- SrCaCd4Sb4 (P-3m1): DFT-PBEsol (remark: doubtful: the gap is so narrow that the bands may be crossed or inverted) computed smallest direct gap 0.101 eV
- rock-salt lutetium monoselenide: DFT-PBEsol lattice constant a 5.550 Å, density 9.865 g/cm³, mean distance to the nearest neighbour 2.775 Å, shortest distance from Lu to another atom 2.775 Å [measured: a = 5.576 Å (diffraction)]
- lutetium tantalate (P-4m2): DFT-PBE (remark: doubtful) electron effective mass 0.70 m_e
- Zr4CBi4 (I4/mmm): SCAN density of states within about 0.2 eV of the Fermi level 0.814 states/eV per atom
- MnPdCo2 (P4mm): optB88-vdW magnetic moment 1.71 μB/atom
- Ga6AlP2As5 (R3m), [0001] axis strained uniaxially by -2%: DFT (LDA) computed band gap 0.74 eV
- FeB-type TiSi (Pnma), +2% uniaxial strain along [001]: DFT-PBE density of states within about 0.2 eV of the Fermi level 0.335 states/eV per atom, energy relative to the unstrained cell 4.953 meV/atom, uniaxial stress, positive in tension 5.149 GPa
- BaSrHf2O6 (P4/mmm), (001) biaxial strain, ε = +2%: PET-OMat-S+D3(BJ) (machine-learned potential) volume 14.7 Å³/atom
- TaSbO5 (Amm2): PET-MAD-S 1.6 (machine-learned potential) volume 13.7 Å³/atom
- Sn6GeSi9 (R3m): DFT-PBE volume 26.1 Å³/atom
- GeBi2Te4, isolated sheet: DFT-PBE ionization potential 5.20 eV
- TaMo2Co8Ni (Pmm2): DFT-PBE magnetic moment 0.20 μB/atom
- antifluorite dicalcium germanide, (001) biaxial strain, ε_∥ = +4.5%, ε_⊥ = 0: DFT-PBE (remark: doubtful) static dielectric constant 22.0
- ZrSe (P6_3/mmc): MACE-MPA-0 (machine-learned potential) (remark: without LO-TO splitting) highest zone-center phonon 226 cm-1
- ZnFeSe2 (P-4m2), [001] axis strained uniaxially by -1%: rev-vdW-DF2 largest spin moment on one atom 2.836 μB, energy relative to the unstrained cell 0.164 meV/atom, uniaxial stress, positive in tension -0.218 GPa
- TaPtSe2Te2 (P3m1): DFT-PBE density of states within about 0.2 eV of the Fermi level 0.450 states/eV per atom
- alpha-tantalum, at 4 GPa: EAM (force field) volume 17.7 Å³/atom [measured: Ta (Im-3m) at ambient pressure: volume 18.06 Å³/atom (diffraction)]
- MgZnSe2 (P3m1): DFT-r2SCAN (remark: doubtful: it includes the strain energy of another functional's geometry) formation energy -1.14 eV/atom
- SrZnVF7 (C2): PBE+U magnetic moment 0.20 μB/atom
- pyrochlore lanthanum dititanate (Fd-3m), (110) biaxial strain, ε = +1%: DFT-r2SCAN energy relative to the unstrained cell 2.512 meV/atom, mean in-plane stress, positive in tension 3.364 GPa
- Au3Ag2 (P-3m1): DFT-PBEsol density of states within about 0.2 eV of the Fermi level 0.283 states/eV per atom
- CdHg2S3 (Cm): DFT-PBEsol volume 25.3 Å³/atom
- Li2AgF3 (P6_3/mcm): WC lowest optical phonon at the zone centre (negative if imaginary) 59.47 cm⁻¹
- Ni2Al (P-3m1), (11-20) biaxial strain, ε = -1%: PET-OMAD-S (machine-learned potential) volume 11.0 Å³/atom